{"compound": "PrRhIn4", "space_group": "No. 51", "method": "r2SCAN+rVV10", "shear modulus [GPa]": 43, "Young's modulus E [GPa]": 112}
{"compound": "L10 CrPt", "method": "DFT-r2SCAN", "shear modulus [GPa]": 130, "Young's modulus E [GPa]": 319}
{"compound": "SrMnCl4", "space_group": "No. 13", "method": "r2SCAN+U+rVV10", "shear modulus [GPa]": 14, "Young's modulus E [GPa]": 38}
{"compound": "Dy3CrO6", "space_group": "No. 148", "method": "DFT-r2SCAN", "shear modulus [GPa]": 67, "Young's modulus E [GPa]": 176}
{"compound": "CuNbTe2", "space_group": "No. 11", "method": "DFT-r2SCAN", "shear modulus [GPa]": 40, "Young's modulus E [GPa]": 101}
{"compound": "TiWN2", "space_group": "P4/mmm", "method": "DFT-r2SCAN", "shear modulus [GPa]": 128, "Young's modulus E [GPa]": 342}
{"compound": "La3Ni2In7", "space_group": "No. 65", "method": "DFT-r2SCAN", "shear modulus [GPa]": 31, "Young's modulus E [GPa]": 81}
{"compound": "Sc5Si2Sb2", "space_group": "No. 64", "method": "DFT-r2SCAN", "shear modulus [GPa]": 48, "Young's modulus E [GPa]": 119}
{"compound": "cesium hexachloropalladate(IV) (Cs2PdCl6)", "space_group": "No. 225", "method": "r2SCAN+rVV10", "shear modulus [GPa]": 9, "Young's modulus E [GPa]": 23}
{"compound": "MgZr2N3", "space_group": "No. 62", "method": "DFT-r2SCAN", "shear modulus [GPa]": 168, "Young's modulus E [GPa]": 404}
{"compound": "RbCa2Nb3O10", "space_group": "P4/mmm", "method": "DFT-r2SCAN", "shear modulus [GPa]": 34, "Young's modulus E [GPa]": 92}
{"compound": "Mg3In2Se6", "space_group": "No. 146", "method": "r2SCAN+rVV10", "shear modulus [GPa]": 15, "Young's modulus E [GPa]": 40}
{"compound": "LiSnAs", "space_group": "No. 166", "method": "r2SCAN+rVV10", "shear modulus [GPa]": 32, "Young's modulus E [GPa]": 77}
{"compound": "ordered Mg0.75Zn0.25O", "space_group": "No. 8", "method": "DFT-r2SCAN", "shear modulus [GPa]": 48, "Young's modulus E [GPa]": 128}
{"compound": "MgSn2O3", "space_group": "No. 63", "method": "r2SCAN+rVV10", "shear modulus [GPa]": 24, "Young's modulus E [GPa]": 60}
{"compound": "zirconium germanate (ZrGeO4)", "space_group": "No. 65", "method": "DFT-r2SCAN", "shear modulus [GPa]": 115, "Young's modulus E [GPa]": 296}
{"compound": "CuAu-ordered In0.5Ga0.5Sb", "method": "DFT-r2SCAN", "shear modulus [GPa]": 27, "Young's modulus E [GPa]": 69}
{"compound": "KCu2H3P2O8F2", "space_group": "C2/m", "method": "r2SCAN+U+rVV10", "shear modulus [GPa]": 28, "Young's modulus E [GPa]": 73}
{"compound": "hcp palladium", "space_group": "No. 194", "measured": "Pd (Fm-3m): Young's modulus = 121 GPa; Pd (cubic, Fm-3m): shear modulus = 46.15 GPa (298 K)", "method": "DFT-r2SCAN", "shear modulus [GPa]": 51, "Young's modulus E [GPa]": 141}
{"compound": "Zr3Te", "space_group": "No. 82", "method": "DFT-r2SCAN", "shear modulus [GPa]": 43, "Young's modulus E [GPa]": 113}
{"compound": "CoNi4H", "space_group": "No. 10", "method": "DFT-r2SCAN", "shear modulus [GPa]": 88, "Young's modulus E [GPa]": 232}
{"compound": "BaHgSn2", "space_group": "Cmcm", "method": "r2SCAN+rVV10", "shear modulus [GPa]": 19, "Young's modulus E [GPa]": 47}
{"compound": "Cu2ZnSiSe2S2", "space_group": "No. 31", "method": "DFT-r2SCAN", "shear modulus [GPa]": 34, "Young's modulus E [GPa]": 90}
{"compound": "Ag2NiF6", "space_group": "No. 14", "method": "DFT-r2SCAN", "shear modulus [GPa]": 21, "Young's modulus E [GPa]": 57}
{"compound": "rhombohedral antimony telluride", "space_group": "No. 166", "measured": "shear modulus = 18 GPa (polycrystal, 300 K, resonant ultrasound), Young's modulus = 45 GPa (polycrystal, 300 K, resonant ultrasound)", "method": "r2SCAN+D4", "shear modulus [GPa]": 19, "Young's modulus E [GPa]": 46}
{"compound": "Sr2Bi2O2S3", "space_group": "No. 12", "method": "r2SCAN+rVV10", "shear modulus [GPa]": 27, "Young's modulus E [GPa]": 70}
{"compound": "Mg2AuGa3", "space_group": "No. 156", "method": "DFT-r2SCAN", "shear modulus [GPa]": 16, "Young's modulus E [GPa]": 45}
{"compound": "spinel cadmium ferrite", "space_group": "No. 227", "method": "DFT-r2SCAN", "shear modulus [GPa]": 48, "Young's modulus E [GPa]": 131}
{"compound": "AgTiF6", "space_group": "P-1", "method": "r2SCAN+U", "shear modulus [GPa]": 14, "Young's modulus E [GPa]": 35}
{"compound": "NaPt4Ge2", "space_group": "No. 136", "method": "DFT-r2SCAN", "shear modulus [GPa]": 45, "Young's modulus E [GPa]": 123}
{"compound": "Mg6Ge2Si", "space_group": "No. 71", "method": "DFT-r2SCAN", "shear modulus [GPa]": 50, "Young's modulus E [GPa]": 116}
{"compound": "Y2NS", "space_group": "No. 166", "method": "DFT-r2SCAN", "shear modulus [GPa]": 85, "Young's modulus E [GPa]": 207}